DFT (PBE) predicts that Ir₂U₂Ge₃Sb (Immm, orthorhombic) has a net magnetization of 0.2 μB per atom.

r2SCAN meta-GGA gives ZnCoH₃ (Pm-3m, cubic) an average volume per atom of 7 Å^3/atom.

r2SCAN meta-GGA predicts that CaNi2Si3 (I4/mmm) has a net magnetization of 0.0 μB per atom.

r2SCAN meta-GGA predicts that IrRhLiSb (P4/nmm, tetragonal) (no spin) has a ΔEf of -0.5 eV per atom.

HSE06 hybrid DFT predicts that VSe₄ (C2/c, monoclinic) has a calculated direct gap Eg^dir of 1.81 eV.

r2SCAN meta-GGA gives Mn3SiN4 (P21) a largest site-resolved magnetic moment of 3.37 Bohr magnetons, a μ_0M_s of 0.00 T and an abs(P(EF)) of 0.0 %.

r2SCAN+rVV10 gives Ca₂Cl₃F (P4₂/mcm, tetragonal) a net magnetization of 0.0 μB per atom.

r2SCAN meta-GGA gives L12 Rh₃Sc an average volume per atom of 15 Å^3/atom. Experiment gives Rh3Sc (Pm-3m) a volume of 14.81 Å³/atom (diffraction).

r2SCAN+rVV10 gives GeSbI2 (P-3m1) an average volume per atom of 35 Å^3/atom.

r2SCAN+U predicts that Cr₃LaO₆ (R-3, rhombohedral) has a net magnetization of 0.0 μB per atom.

r2SCAN meta-GGA predicts that Co₂CeSi₂ (I4/mmm, tetragonal) (no spin) has a ΔEf of -0.7 eV per atom.

r2SCAN meta-GGA predicts that ScInO3 (R-3) has an ε∞ of 4.32, a minimum optical phonon frequency at q = 0 of 143 1/cm and a highest phonon frequency at Γ with the non-analytical term correction of 672 1/cm.

r2SCAN+U gives Mn2TiTcO6 (R3) an average volume per atom of 11 Å^3/atom.

DFT (PBE) predicts that TmNiB2 (Pnma) has an elastic shear modulus of 96 GPa and a tensile modulus of 239 GPa.

HSE06 hybrid DFT gives HgCl (P21/c) a calculated band gap of 3.6 eV. When HgCl (I4/mmm) is measured, the band gap is 3.5 eV.

r2SCAN+rVV10 gives CrK₄Se₂Cl₃ (P3m1, trigonal) a crystal density of 2.96 g cm⁻³, an E_compound − E_competing phases of 48 meV/atom and a crystal binding energy relative to isolated atoms of 3.45 eV per atom.